Computed values

DFT (PBEsol) predicts that neutral antimony on the cadmium site in a sheet of Cd$_2$SbPS$_6$ (30-atom cell) (remark: doubtful) has an electron work function of 4.77 eV. DFT (PBE) predicts that the (010) surface of W2GeSi3 (space group Amm2) (4.6 Å film) has an electron work function of 4.63 eV. r2SCAN meta-GGA predicts that a (10$\bar{1}$0)-oriented surface of NiAl (space group R$\bar{3}$m, no. 166) (3.9 Å film) has an electron work function of 4.51 eV. In experiments on NiAl (Pm-3m), the work function is 4.8 eV (single crystal, (110) face). DFT-LDA predicts that a (100)-oriented surface of VO$_2$(R) (6.8 Å film) has an electron work function of 5.90 eV. In the lab, VO2 (P21/c) shows a work function of 4.81 eV. r2SCAN meta-GGA gives a (11$\bar{2}$0)-oriented surface of WMoN (space group R3m, no. 160) (4.3 Å film) an electron work function of 4.10 eV. r2SCAN meta-GGA gives the (010) surface of Mo2CoS4 (space group C2/m) (8.0 Å film) an electron work function of 4.98 eV. DFT (PBE) gives a (11$\bar{2}$0)-oriented surface of Al$_2$Ni (space group P$\bar{3}$m1, no. 164) (8.3 Å film) an electron work function of 4.21 eV. r2SCAN meta-GGA predicts that a (11$\bar{2}$0)-oriented surface of RuCuAl$_4$ (space group R$\bar{3}$m, no. 166) (4.1 Å film) has an electron work function of 4.39 eV.